DFT results

MoSn3Se8 (space group P3m1)
functional: HSE06 hybrid DFT
remark: doubtful: it includes the strain energy of another functional's geometry
E_f: -0.31 eV atom⁻¹

hcp Mg (space group P63/mmc)
functional: DFT-LDA
V/N: 21.7 Å³/atom
lab value: volume = 23.24 Å³/atom (diffraction)

Al2 Mn1 Mo1 Pt4 (space group No. 99)
functional: r2SCAN meta-GGA
electronic DOS in a window of about ±0.4 eV centered on the Fermi energy: 0.567 states/eV per atom
largest atomic spin magnetic moment: 3.924 Bohr magnetons

AgInTe2 (space group P21)
functional: DFT (PBEsol)
E_f: -0.19 eV atom⁻¹
lab value: AgInTe2 (I-42d): formation enthalpy = -115 kJ/mol (at 298 K, by electromotive force measurements)

C1 Fe6 Ge2 (space group No. 189)
functional: DFT (PBEsol)
compression modulus: 220 GPa

C5 Si2 Ta2 Ti1 (space group No. 156), pressure: 20 GPa
functional: DFT-LDA
electronic DOS in a window of about ±0.2 eV centered on the Fermi energy: 0.376 states/eV per atom

Mn2Cu9Sb (space group P4/mmm)
functional: PBEsol+SOC
electronic DOS in a window of about ±0.4 eV centered on the Fermi energy: 0.534 states/eV per atom
largest atomic spin magnetic moment: 3.647 Bohr magnetons
largest magnitude of the atomic orbital moment μL: 0.012 Bohr magnetons

L12 Ni3Fe (space group Pm-3m), +4.5% biaxial strain in the (111) plane
functional: rMS-RPBEl
total magnetic moment per atom: 1.30 Bohr magnetons per atom
lab value: unstrained Fe0.25Ni0.75 (Pm-3m): saturation moment per atom = 1.22 μB (single crystal, 300 K, atomically ordered, volume magnetization)

C6 Cl4 Ru2 Te6 (space group No. 12), pressure: 2 GPa
functional: DD-RSH-CAM
calculated bandgap energy: 1.97 eV

Cu1 Hg1 Sc1 Te3 (space group No. 8)
functional: MACE-MPA-0 (machine-learned potential)
remark: without LO-TO splitting
maximum zone-center phonon frequency (no LO-TO splitting): 214 cm⁻¹

Mo1 Ta6 (space group No. 139), under biaxial strain of -1.5% in the (110) plane
functional: PET-OMat-S (machine-learned potential)
V/N: 17.7 Å³/atom

HfTi4MoSi4 (space group P4/m), -2.4% uniaxial strain along [110]
functional: MACE-MPA-0 (machine-learned potential)
V/N: 15.3 Å³/atom

Co4 Hf1 Sc3 (space group No. 47)
functional: MACE-MPA-0 (machine-learned potential)
polycrystalline shear modulus in the Voigt-Reuss-Hill approximation: 60.80 GPa
modulus of elasticity (Hill average): 157.1 GPa
polycrystalline Poisson's ratio ν (Hill average): 0.292
longitudinal wave velocity of the polycrystalline aggregate: 5.274 km s⁻¹
transverse elastic wave velocity in the polycrystal: 2.860 km s⁻¹
Debye temperature derived from elastic moduli: 382.4 K

Re2Se3Te (space group P3m1)
functional: LAK
calculated bandgap energy: 0.00 eV

F8 Nb1 Sc1 (space group No. 38)
functional: HSE06+D3
V/N: 12.1 Å³/atom

ZrMoN2 (space group R-3m)
functional: DFT (PBEsol)
electronic DOS in a window of about ±0.2 eV centered on the Fermi energy: 0.529 states/eV per atom
mean magnitude of the group velocity on the Fermi surface: 4.956 10⁵ m/s

C3 Si2 Sn7 (space group No. 156)
functional: LAK
electronic DOS in a window of about ±0.4 eV centered on the Fermi energy: 0.349 states/eV per atom

Ba4 Mg1 O5 (space group No. 87)
functional: MACE-MPA-0 (machine-learned potential)
E_f: -2.47 eV atom⁻¹

Ga2 Mg1 N4 Sn1 (space group No. 25), -1.2% [010] uniaxial strain
functional: GLLB-SC
calculated bandgap energy: 1.73 eV

Al1 Ir1 O4 (space group No. 65)
functional: AM05
remark: doubtful: it includes the strain energy of another functional's geometry
E − E(I41md ordering): 51.72 meV per atom

CaYZn2Ga4 (space group Amm2)
functional: DFT (PBEsol)
E_f: -0.45 eV atom⁻¹

Al3 As2 B1 Sb2 (space group No. 35)
functional: DFT (PBEsol)
V/N: 23.2 Å³/atom

N1 Sb1 Se1 (space group No. 14), under biaxial strain of +1% in the (001) plane
functional: rev-vdW-DF2
remark: doubtful
electron band mass: 0.74 m0

Rb2TiWN4 (space group I-4), +1% biaxial strain in the (001) plane
functional: HSE06 hybrid DFT
electron band mass: 0.54 m0